First-principles data

- B19 TiPd in Pmma: GGA-PBE V/N 15.8 Å3/atom; vs expt.: TiPd (Pm-3m): volume = 16.08 Å³/atom (diffraction)